GGA-PBE run on orthorhombic manganese phosphide (Pnma), ε_[010] = +1.5%, uniaxial finished: unit-cell parameter a = 5.174 Å, lattice parameter b = 3.202 Å, cell length c = 5.818 Å, density ρ = 5.921 g cm⁻³, mean nearest-neighbour distance = 2.261 Å, d_min(P–first shell) = 2.261 Å; vs expt.: MnP (oP8, Pnma): a = 5.91 Å (on the paper's own axes); unstrained MnP (Pnma): density = 5.776 g/cm³ (X-ray)
r2SCAN meta-GGA run on Ge2SSe (P4/mmm) finished: density ρ = 5.071 g cm⁻³, mean nearest-neighbour distance = 2.758 Å, unit-cell parameter a = 3.901 Å, cell length c = 5.515 Å, mean distance d_avg of the 6 nearest atoms from the Ge site = 2.758 Å
PET-OMAD-S (machine-learned potential) run on In2PAs (P-4m2) finished: volume per atom = 26.8 Å³ per atom
GGA-PBEsol run on AlB2-type CrB2 (P6/mmm) (remark: not the ground state) finished: density ρ = 5.542 g cm⁻³, mean nearest-neighbour distance = 1.889 Å, unit-cell parameter a = 2.966 Å, cell length c = 2.896 Å, mean distance d_avg of the 12 nearest atoms from the Cr site = 2.242 Å; vs expt.: density = 5 g/cm³ (C32), a = 2.97, c = 3.074 Å (AlB2 type)
rigid-ion Morse (force field) run on MgCo2O3 (P3m1), at 16 gigapascals finished: volume per atom = 10.9 Å³ per atom
HSE06@PBE run on α-quartz silica (P3_121), biaxial ε_∥ = -2%, (0001) plane finished: theoretical smallest direct gap = 7.912 eV; vs expt.: unstrained SiO2 (P42/mnm): optical gap = 8.75 eV (single crystal, 290 K, optical absorption threshold)
GGA-PBE run on Ga2PAs (P3m1) (remark: doubtful) finished: static dielectric constant = 14.3
GGA-PBEsol run on HfNb3O8 (C2/m) finished: enthalpy of formation = -2.79 eV atom⁻¹
DFT-LDA run on Bi3AlO6 (R3) finished: orientationally averaged effective hole mass (harmonic average) = 1.550 m₀
PBE+D3(BJ) run on SnSeTe (P3m1), same cell size and shape as PtSeTe finished: mean nearest-neighbour distance = 2.733 Å, mean distance d_avg of the 6 nearest atoms from the Sn site = 2.752 Å
GGA-PBE run on CoFe (P-6m2), ε_[0001] = -1%, uniaxial (remark: doubtful) finished: DOS near E_F (about ±0.2 eV) = 1.840 states/eV per atom, average electron speed at the Fermi level = 2.410 10⁵ m/s, E_strain = 1.513 meV atom⁻¹, axial stress under uniaxial loading (tensile positive) = -4.781 GPa
GGA-PBE run on Ge3Si3N8 (R-3m), biaxial ε_∥ = +1%, (0001) plane finished: volume per atom = 9.5 Å³ per atom
GGA-PBE run on B11 TiCu, ε_[001] = -1%, uniaxial finished: DOS near E_F (about ±0.2 eV) = 0.610 states/eV per atom, average electron speed at the Fermi level = 3.624 10⁵ m/s, E_strain = 0.597 meV atom⁻¹, axial stress under uniaxial loading (tensile positive) = -1.149 GPa
HSE06@PBE run on InGa3O6 (Cm), ε_[001] = +0.8%, uniaxial finished: theoretical bandgap = 3.26 eV; vs expt.: (In0.25Ga0.75)2O3 (alloy): band gap = 4.55 eV (film)
GGA-PBE run on WMo2ReS8 (P3m1) finished: DOS near E_F (about ±0.4 eV) = 0.255 states/eV per atom, spin polarisation in the vicinity of the Fermi level = 8.41 %, largest atomic spin magnetic moment = 0.188 Bohr magnetons
PBE+D3(BJ) run on WMo2VS8 (P3m1), biaxial ε_∥ = +3%, (0001) plane finished: perpendicular strain ε_⊥ along the (0001) normal = -0.957 %